First-principles data

formula; space group; system; expt.; method; result
tetragonal Au2Mn; I4/mmm, tetragonal; under 10 GPa; Au2Mn (CaC2 type, I4/mmm) at ambient pressure: ordered moment = 3 μB (for Mn); DFT (LDA); "N(E) within ~0.2 eV of EF 0.326 states/eV per atom; avg. Fermi velocity vF 7.622 10⁵ m/s; spin polarisation near the Fermi level -3.10 %; largest on-site spin moment 3.695 μ_B"
LiNbO3-type magnesium titanate; R3c, rhombohedral; -; MgTiO3 (R-3): bulk modulus = 161 GPa (single crystal, high-pressure single-crystal X-ray diffraction); DFT-PBE; incompressibility 156 GPa
orthorhombic disilicon dinitride oxide; Cmc21, orthorhombic; (001) biaxial strain, ε = -2.4%; -; PET-OMat-S (machine-learned potential); "strain energy per atom 13.65 meV/atom; ⟨σ∥⟩ (tension positive) -6.956 GPa"
rhombohedral VNb2Ti2N5; R3m, rhombohedral; -; -; DFT (LDA); N(E) within ~0.2 eV of EF 0.475 states/eV per atom